DFT-PBEsol gives trigonal Ge1 Si1 (P-3m1, no. 164) a GH of 52.16 GPa, a Hill Young's modulus EH of 129.0 GPa, a second-order elastic constant C11 of 158.6 GPa, a second-order elastic constant C12 of 52.25 GPa, a second-order elastic constant C13 of 32.06 GPa and a second-order elastic constant C33 of 185.5 GPa.

MACE-MPA-0 (machine-learned potential) predicts that MgZn3O4 (Amm2) has an energy relative to the I-42m ordering of 0.441 meV atom⁻¹.

rev-vdW-DF2 gives hexagonal Mo1 Se4 V1 (P-6m2, no. 187) (at 6 gigapascals) a V/N of 18 Å3/atom.

DFT (LDA) predicts that GaAl2P3 (P3m1) (remark: without LO-TO splitting) has a highest-frequency Γ mode without LO–TO splitting of 448 cm^-1.

MACE-MPA-0+D3(BJ) (machine-learned potential) predicts that rhombohedral Mg2 O6 Si1 Sn1 (R3, no. 146) has an E_f of -2.6 eV atom⁻¹.

HSE06@PBE gives orthorhombic Cs1 In1 Se1 Te1 (Fmmm, no. 69) a theoretical Eg^dir of 2.212 eV.

DFT-PBEsol predicts that Co4Ag (C2) (+4.5% shear strain between [100] and [010]) has a net magnetization of 1.3 Bohr magnetons per atom.

DFT-r2SCAN predicts that rhombohedral Ge1 Se1 Sn1 Te1 (R3m, no. 160) (+2.25% [0001]/[1-100] shear strain) has a hole effective mass (harmonic mean over directions) of 0.107 m_e.

DFT (LDA) predicts that chalcopyrite AgGaSe2 (I-42d) has a V/N of 24 Å3/atom. As measured, it has a volume of 24.26 Å³/atom (diffraction).

PET-OMAD-S (machine-learned potential) gives hexagonal Al3 Nb2 Zr3 (P63/mcm, no. 193) a V/N of 19 Å3/atom.

GW (G0W0@LDA) predicts that trigonal C1 Ga2 S1 (P3m1, no. 156) (+3% biaxial strain parallel to (0001)) has a theoretical Eg^dir of 1.438 eV.

DFT-PBEsol gives monoclinic Al1 As2 Ga1 In4 Sb4 (Cm, no. 8) (-1% biaxial strain parallel to (010)) an energy relative to the unstrained structure of 1.868 meV atom⁻¹ and an average of the two in-plane principal stresses (tension taken as positive) of -0.970 GPa.

HSE06@PBE gives trigonal Cd3 Se4 Zn1 (P3m1, no. 156) a theoretical Eg of 1.4 eV.

PET-OMat-S (machine-learned potential) gives hexagonal C1 N2 Ta2 Ti1 (P-6m2, no. 187) an E_f of -1.0 eV atom⁻¹.

RPBE+D3 gives γ-GaSe (R3m) a relative energy E_rel (reference: P63mc structure) of -0.07 meV atom⁻¹.

DFT-PBE gives hexagonal close-packed zirconium (+0.5% [0001] uniaxial strain) a near-Fermi-level density of states (DOS, window half-width ≈ 0.2 eV) of 1.038 states/eV per atom, an average band velocity magnitude at EF of 2.853 10⁵ m/s, an energy relative to the unstrained structure of 0.150 meV atom⁻¹ and a uniaxial tensile stress (negative in compression) of 0.576 GPa.

PBE+D3(BJ) gives beta-quartz silicon(IV) oxide an electron effective mass m* of 0.52 m_e. In experiments on SiO2 (amorphous), the electron mass is 0.5 m_e (film, tunnelling effective mass, thermally grown thin oxide, Fowler-Nordheim tunnelling).

DFT-PBE predicts that cubic Cd1 Li1 (Fd-3m, no. 227) (in the LiAl lattice) has a near-Fermi-level density of states (DOS, window half-width ≈ 0.2 eV) of 0.297 states/eV per atom and an average band velocity magnitude at EF of 11.03 10⁵ m/s.

DFT-PBE predicts that rock salt scandium(III) nitride (Fm-3m, no. 225) (+4.5% equibiaxial strain in (001), other strain components zero) has a near-Fermi-level density of states (DOS, window half-width ≈ 0.2 eV) of 0.015 states/eV per atom, an energy relative to the unstrained structure of 59.15 meV atom⁻¹ and an average of the two in-plane principal stresses (tension taken as positive) of 16.24 GPa.

DFT (LDA) predicts that orthorhombic Fe2 Ni1 Pd1 (Pmm2, no. 25) has a near-Fermi-level density of states (DOS, window half-width ≈ 0.2 eV) of 0.916 states/eV per atom, an average band velocity magnitude at EF of 2.836 10⁵ m/s, a spin polarization P close to the Fermi level of -58.48 % and a largest atomic spin magnetic moment of 2.597 μ_B.

SCAN predicts that tetragonal Ge1 La2 Ni1 O6 (P4/mmm, no. 123) (remark: doubtful) has a largest atomic spin magnetic moment of 1.633 μ_B.

DFT-r2SCAN gives cubic zirconium oxide sulfide (F-43m, no. 216) a softest optical mode frequency at q = 0 (negative if unstable) of 49.69 cm^-1.

MACE-MPA-0 (machine-learned potential) predicts that orthorhombic Ge1 Hf2 Si1 (Pmmm, no. 47) has an E_f of -0.4 eV atom⁻¹.

MS2 predicts that trigonal Ge3 N8 Si3 (P31c, no. 159) has an electron effective mass m* of 0.35 m_e.

DFT-PBEsol predicts that rhombohedral In1 N7 Sc6 (R-3m, no. 166) (+3% biaxial strain parallel to (0001)) has an out-of-plane strain normal to (0001) of -1.443 %.

DFT-PBE gives Ni8CN (P4/mmm) a theoretical Eg of 0.0 eV.

DFT-PBE gives NaYS2 (R-3m) an a of 3.983 Å, a lattice parameter c of 20.04 Å, a theoretical density of 3.185 g/cc and a mean distance to the closest neighbouring atom of 2.799 Å. As measured, it has a = 3.96 Å (X-ray diffraction).

PET-MAD-S 1.6 (machine-learned potential) gives La2NP (R-3m) (-1.5% biaxial strain in the (0001) plane) an energy relative to the unstrained structure of 4.641 meV atom⁻¹ and an average of the two in-plane principal stresses (tension taken as positive) of -2.350 GPa.

PBEsol+D3(BJ) gives monoclinic germanium(IV) oxide (C2/c, no. 15) (+0.5% biaxial strain parallel to (001)) (remark: doubtful) a hole effective mass (harmonic mean over directions) of 5.309 m_e.

DFT-PBE gives rhombohedral As2 In5 P1 Sb2 (R3m, no. 160) (at 2 gigapascals) a relative change in volume ΔV/V0 of -3.995 %.

DFT-PBEsol gives CdHgSe2 (P3m1) (on the lattice of CdHgS2) a mean distance to the closest neighbouring atom of 2.534 Å and an average Se-site bond length (4 nearest neighbors) of 2.538 Å.

DFT-PBEsol gives hexagonal Ni1 Pt1 Ru2 (P-6m2, no. 187) a ρλ product along [001] of 7.572 10⁻¹⁶ Ω m².